| Compound | Space group | Functional | Remark | Result | observed |
|---|---|---|---|---|---|
| SrCd2SbAs | P21/m | r2SCAN+rVV10, averaged at 300 K | - | avg. mh* 0.21 m_e | - |
| palladium monotelluride | P4/nmm | r2SCAN | - | net spin moment 0.0 μB per atom | - |
| Sr2GeS4 | P2_1 | r2SCANh | - | E_f -1.7 eV/atom | - |
| hafnium oxydifluoride | P3_121 | r2SCAN | - | net spin moment 0.0 μB per atom | - |
| PdZnBi2O6 | R3 | r2SCAN | - | E_f -1.1 eV/atom | - |
| LiZrS2 | R-3m | r2SCAN | - | lowest of the three principal plasma energies 1.70 eV; fraction of incident solar radiation absorbed by a flat surface 58 %; −ε1/ε2 at 633 nm 0.00; reflectivity R(λ = 633 nm) 8 %; visible light transmittance of a film 10 nm thick 91 %; polarization contrast in reflectance at 633 nm 19 points | - |
| Ag2Tl3Te6 | I4/mmm | PBEsol | - | mass density 7.92 g cm⁻³; Fermi-level density of states 0.39 per eV per atom | - |
| niobium oxide diiodide | P-1 | r2SCAN+rVV10 | without LO-TO splitting | highest phonon wavenumber at q = 0 (without LO–TO splitting) 438 cm^-1 | NbOI2 (C2): highest zone-centre phonon 612 cm⁻¹ (Raman) |